GePt3Si2Ti3 in #189, ε_biax = +1% in the (0001) plane / r2SCAN / V/N 15.3 Å³/atom
C2Cu2Ni3Pd5 in #216 / PBE / lattice constant a 10.51 Å
Pd2Si2Y in #139 / vdW-DF2 (remark: doubtful: it includes the strain energy of another functional's geometry) / formation energy from the elements -0.61 eV per atom
vacancy-ordered double perovskite Cl6K2Ti in #225, ε = +1.6% along [110], all other strain components zero / LDA / calculated lowest direct band-gap energy E_dir 1.975 eV
TaNbO5 in Pm / r2SCAN / V/N 13.8 Å³/atom
GeSe4Sn, sheet / PBE (remark: doubtful: it includes the strain energy of another functional's geometry) / formation energy from the elements -0.20 eV per atom
HgMg3S2Te2 in #156 / PET-OMat-S (machine-learned potential) / arithmetic mean of the Voigt and Reuss shear moduli 14.14 GPa / E_Hill 37.96 GPa / elastic constant C11 61.39 GPa / elastic constant C12 32.98 GPa / elastic constant C13 27.60 GPa / elastic constant C33 61.91 GPa
AlCu in #187 / EAM (force field) (remark: doubtful: it relaxed to a cell whose proportions differ from the given one's by over 8%) / V/N 14.3 Å³/atom; vs lab value: AlCu (C2/m): volume 14.03 Å³/atom (diffraction)
VSnS4 in P3m1, -2.25% biaxial strain in the (0001) plane, other dimensions held / LDA / largest local spin magnetic moment μ_spin 1.052 μ_B
Sr2VAlO5 in Ima2 / r2SCAN / net magnetization 0.00 Bohr magnetons per atom
NiPdSi2 in #31, uniaxially strained by +2% along [001] / PBEsol / electronic density of states near the Fermi level (within about 0.2 eV) 0.262 states/eV per atom
AsCuK2 in #63 / PBE0 / calculated Eg 2.38 eV
C2SiTi in #186 / LDA (remark: without LO-TO splitting) / highest optical phonon frequency at Γ 802 cm^-1
GeO6Si2 in #5, ε_biax = -1.5% in the (100) plane / rigid-ion Morse (force field) / V/N 13.4 Å³/atom
W7Mo in P-4m2, +0.8% uniaxial strain along [001] / PET-OMAD-S (machine-learned potential) / strain-induced change in total energy 1.413 meV atom⁻¹ / uniaxial stress (+ tensile, − compressive) 3.484 GPa
GeO8SiSn2 in #47, ε_biax = -1% in the (001) plane / AM05 / conduction-band effective mass 0.20 m_e